We ran DFT-PBEsol on the Sn<sub>2</sub>MgO<sub>5</sub>(001) surface in Cmcm (5.1 Å slab) and found that its electron affinity χ is 5.70 eV. We ran DFT-PBE on P incorporated on the Si sublattice in Si<sub>4</sub>C<sub>3</sub>Ge in P-43m (substitution level 1/32) (remark: doubtful) and found that its substitution energy E<sub>sub</sub> is 0.35 eV. When ZrHf<sub>2</sub>C<sub>2</sub>N in C2/m is calculated with PET-OMat-S (machine-learned potential), the E<sub>form</sub> is -1.32 eV atom⁻¹. When S incorporated on the Se sublattice in a sheet of HfSeTe (substitution level 1/12) is calculated with DFT-PBEsol, the unit cell dimension a is 3.790 Å, the distance between the outermost atomic planes is 3.366 Å, the ⟨d<sub>NN</sub>⟩ (dopant site, 3-fold coordination) is 2.511 Å and the per-atom area change ΔA/A<sub>0</sub> is -0.271 %. We ran HSE06@PBE on a neutral O vacancy (next to 3 Si) in SnSi<sub>3</sub>O<sub>8</sub> in Cmmm (24-site supercell) and found that its theoretical maximum bandgap in the neighbourhood of the Fermi energy is 3.028 eV and its theoretical HOMO-LUMO energy gap ΔE<sub>HL</sub> is 3.028 eV. We ran DFT-PBE on a neutral Sb vacancy in Al<sub>2</sub>In<sub>2</sub>As<sub>3</sub>Sb in R3m (32-atom host supercell, chemical potentials taken from the elemental phases) (remark: doubtful: it includes the strain energy of another functional's geometry) and found that its E<sub>form</sub> is 0.80 eV. When the (11-20) surface of Al<sub>2</sub>O<sub>3</sub> (aluminium oxide) in R3m (9.0 Å slab) is calculated with DFT-PBEsol, the surface formation energy is 1.62 J/m2. Experimentally, Al2O3 (phase not stated) has a mean surface energy of 0.905 J/m² (face). We ran RPBE on the (100) surface of beta-Ga2O3 in C2/m (6.1 Å film) (remark: doubtful: it includes the strain energy of another functional's geometry) and found that its surface formation energy is 0.36 J/m2. When a nanosheet of 2H β-gallium monoselenide (2-layer) is calculated with GLLB-SC, the electron effective mass is 0.16 m0. We ran DFT-PBE on cubic perovskite lead titanium oxide and found that its V/N is 12.5 Å3/atom. Experimentally, PbTiO3 (P4mm) has a volume of 12.63 Å³/atom (diffraction). When Ca<sub>6</sub>N<sub>2</sub>BiSb in Fm-3m is calculated with optB88-vdW, the electron effective mass is 0.14 m0. We ran GLLB-SC on Mo<sub>3</sub>Se<sub>2</sub>S<sub>4</sub> in P1 and found that its theoretical bandgap is 1.20 eV. We ran WC on the (11-20) surface of BaAgAs in P63/mmc (4.6 Å film) and found that its surface formation energy is 0.86 J/m2. We ran DFT-PBE on VNbN2 in P3m1 and found that its unit cell dimension a is 3.107 Å, its lattice constant c is 5.722 Å, its density ρ is 5.965 g/cm^3, its average nearest-neighbour interatomic distance is 1.910 Å and its shortest interatomic contact is 1.842 Å. When In2GaAl2P5 in Cm is calculated with DFT-PBE, the hole eff. mass (directional harmonic avg.) is 0.249 m0, the G<sub>Hill</sub> is 40.40 GPa and the E<sub>Hill</sub> is 102.0 GPa. When MgCo<sub>2</sub>O<sub>4</sub> (magnesium cobaltite) in Cmcm is calculated with r²SCAN+rVV10, the E<sub>form</sub> is -1.77 eV atom⁻¹. We ran DFT-PBEsol on a neutral Ta vacancy (site 2 of 2) in Ta<sub>2</sub>AgLiO<sub>6</sub> in R3 (40-site supercell) and found that its avg. 1NN radial relaxation around the defect (+ outward, − inward) is 0.137 Å and its maximum host-atom displacement is 1.176 Å. When C49 titanium disilicide is calculated with DFT-PBEsol, the unit cell dimension a is 3.517 Å, the b lattice parameter is 13.35 Å, the lattice constant c is 3.556 Å, the density ρ is 4.139 g/cm^3, the average nearest-neighbour interatomic distance is 2.486 Å and the shortest interatomic contact is 2.393 Å. When it is measured, the density is 3.9 g/cm³ (C49). When TiSi2 (Cmcm) is measured, a = 3.55, b = 13.49, c = 3.55 Å (film, X-ray diffraction, on the paper's own axes). When the CuMnAl<sub>2</sub>(110) surface in P4/mmm (4.0 Å slab) is calculated with DFT-PBEsol, the average nearest-neighbour interatomic distance is 2.507 Å, the vertical distance between the film's topmost and bottommost nuclei is 2.207 Å and the shortest interatomic contact is 2.487 Å. When GaAl<sub>5</sub>N<sub>4</sub>AsP in P3 is calculated with PET-OMat-S (machine-learned potential), the G<sub>Hill</sub> is 72.38 GPa, the E<sub>Hill</sub> is 181.9 GPa, the highest zone-center phonon frequency of the computed cell is 715.1 1/cm, the mixing enthalpy with respect to P31m Al<sub>5</sub>GaN<sub>4</sub>As<sub>2</sub> and P31m Al<sub>5</sub>GaN<sub>4</sub>P<sub>2</sub> is -0.360 meV/atom, the Hill-averaged Poisson ratio is 0.257 and the Vickers hardness H<sub>V</sub> from an empirical formula is 10.93 GPa. When neutral interstitial Cu in SnC (tin monocarbide) in P6<sub>3</sub>mc (supercell size: 32 atoms, chemical potential limit: C-rich) is calculated with DFT-r2SCAN, the E<sub>form</sub> is 3.89 eV. We ran DFT-PBE on the α-elemental tin(001) surface (5.0 Å film with H-terminated surfaces) and found that its IP is 5.46 eV. When MoTiS<sub>2</sub>Se<sub>2</sub> in P-6m2 is calculated with r²SCAN+D3(BJ) (remark: doubtful), the electronic DOS in a window of about ±0.4 eV centered on the Fermi energy is 0.338 states/eV per atom. When the TiHfGe<sub>2</sub>(010) surface in Amm2 (3.8 Å slab) is calculated with DFT-PBEsol, the average nearest-neighbour interatomic distance is 2.657 Å, the vertical distance between the film's topmost and bottommost nuclei is 2.266 Å and the shortest interatomic contact is 2.619 Å.